formula & symmetry & system & theory & remark & result & experimental value \\
\hline
zinc blende BSb & - & - & revPBE & - & formation energy 0.4 eV/atom & - \\
Ba5(BO3)3F & Pnma & - & HSE06 & - & formation energy -3.0 eV/atom & - \\
Hg₂SO₄ & #13 & - & revPBE+D3 & - & V/N 18 A^3/atom & volume 16.61 Å³/atom (diffraction) \\
AlB2-type MgB₂ & #191 & - & PBE & - & formation energy -0.1 eV/atom & formation enthalpy -55.66 kJ/mol, or -0.1923 eV/atom (calorimetry) \\
B3 MgS & - & - & r2SCAN & - & a 5.663 Å & a = 5.62 Å (zincblende) \\
pyrochlore-type La₂Zr₂O₇ & - & - & r2SCAN & - & V/N 14 A^3/atom & volume 14.26 Å³/atom (diffraction) \\
RhSi & #14 & - & r²SCAN0 & - & calculated Eg^dir 1.51 eV & - \\
NdGaO3 & Pnma & - & revPBE & without LO-TO splitting & highest Γ-point phonon frequency 614 cm-1 & - \\
Ni₃Sn₄ & #12 & - & r²SCAN+D4 & - & stiffness matrix element C33 192 GPa; stiffness matrix element C44 70.8 GPa; stiffness matrix element C66 52.3 GPa & - \\
2H-MoSe2 & P63/mmc & - & MS2 & - & isotropic shear modulus 23.6 GPa; polycrystalline elastic modulus E 56.2 GPa; Poisson's ratio (polycrystalline average) 0.189; stiffness matrix element C11 170 GPa; stiffness matrix element C12 37.7 GPa; stiffness matrix element C13 3.2 GPa & C11 191 GPa (single crystal, micro-Brillouin light scattering), C12 49 GPa (single crystal, micro-Brillouin light scattering) \\
Yb₂Ni₁₂P₇ & #174 & - & PBE+U & - & net magnetization 0.1 μB/atom & - \\
BaCu2GeS4 & P3121 & on the r2SCAN structure & HISS & - & calculated Eg^dir 2.98 eV & band gap 2.47 eV (powder) \\
Be₂(BO₃)(OH) & #61 & - & r²SCANh & - & calculated bandgap energy 7.5 eV & - \\
baryte (BaSO₄) & - & - & r²SCAN+rVV10 & - & E_coh 5.30 eV/atom & cohesive energy 2929 kJ/mol (298 K, enthalpy of atomisation at 298.15 K) \\
USi₃ & #221 & - & PBE & - & formation energy -0.4 eV/atom & formation enthalpy -128.9 kJ/mol (tellurium reaction calorimetry) \\
HoRh & Pm-3m & - & revPBE & - & a 3.432 Å & a = 3.388 Å \\